When BaAl2ZrO6 (R32) is calculated with rigid-ion Morse (force field) (remark: without LO-TO splitting), the maximum zone-center phonon frequency (no LO-TO splitting) is 866 1/cm.

We ran GFN1-xTB (tight binding) on NbW2MoSe8 (P-6m2) (remark: doubtful: it relaxed to a cell whose proportions differ from the given one's by over 8%; without LO-TO splitting) and found that its maximum zone-center phonon frequency (no LO-TO splitting) is 304 1/cm.

We ran MACE-MPA-0 (machine-learned potential) on In3Cu5O4 (Cm) (remark: without LO-TO splitting) and found that its maximum zone-center phonon frequency (no LO-TO splitting) is 626 1/cm.

When α-aluminum hydride (biaxial ε∥ = -1.6%, (0001) plane) is calculated with MACE-MPA-0 (machine-learned potential) (remark: without LO-TO splitting), the maximum zone-center phonon frequency (no LO-TO splitting) is 1949 1/cm.

We ran DFT-PBEsol on B20 cobalt monosilicide (biaxially strained by +1% in the (001) plane, cell otherwise fixed) (remark: without LO-TO splitting) and found that its maximum zone-center phonon frequency (no LO-TO splitting) is 428 1/cm. When unstrained CoSi (B20 cubic, P213) is measured, the highest zone-centre phonon is 423.4 cm⁻¹ (single crystal, 40 K, inelastic neutron scattering).

We ran SevenNet-0 (machine-learned potential) on D022 niobium trialuminide (+1.2% uniaxial deformation along [001]) (remark: without LO-TO splitting) and found that its maximum zone-center phonon frequency (no LO-TO splitting) is 316 1/cm.

When Sn2PbSi (P-4m2) is calculated with PET-MAD-S 1.6 (machine-learned potential) (remark: without LO-TO splitting), the maximum zone-center phonon frequency (no LO-TO splitting) is 307 1/cm.

When In2GaNAs2 (P3m1) is calculated with PET-OMAD-S (machine-learned potential) (remark: without LO-TO splitting), the maximum zone-center phonon frequency (no LO-TO splitting) is 544 1/cm.

We ran GFN1-xTB (tight binding) on ordered Sn0.2Si0.8C (P3m1) (biaxially strained by +1.6% in the (0001) plane, cell otherwise fixed) (remark: without LO-TO splitting) and found that its maximum zone-center phonon frequency (no LO-TO splitting) is 838 1/cm.

When B1 zirconium nitride (+0.75% uniaxial deformation along [001]) is calculated with PET-OMAD-S (machine-learned potential) (remark: without LO-TO splitting), the maximum zone-center phonon frequency (no LO-TO splitting) is 501 1/cm.

We ran Stillinger-Weber (force field) on ordered CdS0.5Se0.5 (P-4m2) (remark: without LO-TO splitting) and found that its maximum zone-center phonon frequency (no LO-TO splitting) is 368 1/cm.

When Cs2HgS2 (Pbam) is calculated with DFT-PBEsol (remark: without LO-TO splitting), the maximum zone-center phonon frequency (no LO-TO splitting) is 372 1/cm.

When antifluorite sodium telluride is calculated with DFT-PBE (remark: without LO-TO splitting), the maximum zone-center phonon frequency (no LO-TO splitting) is 157 1/cm.

When a 2D slab of germanium monosulfide (isotropic in-plane strain of +3%) is calculated with MACE-MPA-0 (machine-learned potential) (remark: without LO-TO splitting), the maximum zone-center phonon frequency (no LO-TO splitting) is 309 1/cm.

When B2 cobalt aluminide (Pm-3m) (biaxial ε∥ = +1%, (001) plane) is calculated with DFT-PBE (remark: without LO-TO splitting), the maximum zone-center phonon frequency (no LO-TO splitting) is 320 1/cm.

We ran MACE-MPA-0 (machine-learned potential) on ordered CuTe0.5Se0.5 (P-6m2) (remark: doubtful: it relaxed to a cell whose proportions differ from the given one's by over 8%; without LO-TO splitting) and found that its maximum zone-center phonon frequency (no LO-TO splitting) is 137 1/cm.

When rock-salt calcium oxide (Fm-3m) is calculated with DFT-PBEsol (remark: without LO-TO splitting), the maximum zone-center phonon frequency (no LO-TO splitting) is 273 1/cm. Experimentally, it has a highest zone-centre phonon of 295 cm⁻¹ (infrared dielectric response).

We ran vdW-DF-C09 on D022 tantalum trialuminide (I4/mmm) (-2% uniaxial deformation along [001]) (remark: without LO-TO splitting) and found that its maximum zone-center phonon frequency (no LO-TO splitting) is 364 1/cm.

We ran DFT-PBEsol on palladium ditelluride (Pa-3) (P = 4 GPa) (remark: without LO-TO splitting) and found that its maximum zone-center phonon frequency (no LO-TO splitting) is 189 1/cm.

When NbMoO5 (Amm2) is calculated with CHGNet 0.3.0 (machine-learned potential) (remark: without LO-TO splitting), the maximum zone-center phonon frequency (no LO-TO splitting) is 699 1/cm.

When PbAl2ZrO6 (P4/mmm) is calculated with SCAN (remark: without LO-TO splitting), the maximum zone-center phonon frequency (no LO-TO splitting) is 826 1/cm.

When chalcopyrite magnesium silicon nitride is calculated with DFT-PBEsol (remark: without LO-TO splitting), the maximum zone-center phonon frequency (no LO-TO splitting) is 866 1/cm. In experiments on MgSiN2 (wurtzite-derived orthorhombic, Pna21), the highest zone-centre phonon is 1026 cm⁻¹ (powder, Raman).

When cuprite cuprous oxide (biaxially strained by +2.4% in the (001) plane, cell otherwise fixed) is calculated with RPBE (remark: without LO-TO splitting), the maximum zone-center phonon frequency (no LO-TO splitting) is 536 1/cm. When unstrained Cu2O (cuprite, Pn-3m) is measured, the highest zone-centre phonon is 605 cm⁻¹ (single crystal, infrared reflectance with Kramers-Kronig transformation).

We ran MACE-MPA-0 (machine-learned potential) on YGaAl2N4 (Cm) (remark: without LO-TO splitting) and found that its maximum zone-center phonon frequency (no LO-TO splitting) is 690 1/cm.